Simulation summary

## rock salt niobium carbide (space group Fm-3m, #225), uniaxial strain ∥ [110]: -1.2%
DFT (PBEsol) results
frequency of the lowest Γ-point optical mode (negative values denote imaginary frequencies): 536.8 1/cm
e-ph coupling constant: 0.788
mean free path of electrons at room temperature: 4.217 nm
measured: unstrained NbC (Fm-3m): electron–phonon coupling constant 0.61

## antifluorite sodium oxide, at 5 gigapascals
DFT (PBEsol) results
volume: 13.0 A^3/atom
measured: Na2O (Fm-3m) at ambient pressure: volume 14.25 Å³/atom (diffraction)

## W2Ta (space group I4/mmm, #139)
DFT (PBE) results
density of states within about 0.2 eV of the Fermi energy: 0.410 states/eV per atom
mean Fermi speed: 7.697 10⁵ m/s

## TiSiC2 (space group P-4m2, #115), +2% (110) biaxial strain, out-of-plane dimension fixed
DFT (PBEsol) results
m_e*: 0.50 mₑ